formula, symmetry, system, method, result, experimental value
K₃TaSeTe₃, "R3m, rhombohedral", -, WC, theoretical smallest valence-to-conduction band gap at the same k-point 1.350 eV, -
HfSn₄S₄Se₆, "P3m1, trigonal", "(0001) plane strained biaxially by +2%, remaining dimensions unchanged", HSE06+D3(BJ), theoretical smallest valence-to-conduction band gap at the same k-point 1.732 eV; median photon energy of the optical transitions 5.402 eV, -
SrLa₂Te₂F₄, "I4/mmm, tetragonal", -, HSE12s, theoretical smallest valence-to-conduction band gap at the same k-point 1.311 eV, -
monoclinic AgCNS, -, [100] axis strained uniaxially by -1.5%, N12-SX, theoretical smallest valence-to-conduction band gap at the same k-point 3.740 eV, -
MgZn2O3, P3m1, -1.2% uniaxial strain along [11-20], GW (G0W0@r2SCAN), theoretical smallest valence-to-conduction band gap at the same k-point 3.023 eV, "MgZn2O3 (alloy, P63mc): band gap = 3.99 eV (film, optical transmission)"
RhBiSe, "P2₁3, cubic", at a pressure of 3 GPa, hybrid DFT (HSE06), theoretical smallest valence-to-conduction band gap at the same k-point 1.052 eV, -
Cd3Be2S5, Imm2, -, DFT (LDA), theoretical smallest valence-to-conduction band gap at the same k-point 1.601 eV, -
orthorhombic BaSi2, Pnma, "+3.6% biaxial strain in the (100) plane, other dimensions held", DFT (r2SCAN), theoretical smallest valence-to-conduction band gap at the same k-point 1.183 eV, "BaSi2 (Pnma): smallest direct gap = 1.39 eV (film, 500 nm, 295 K, direct absorption edge from photocurrent spectrum)"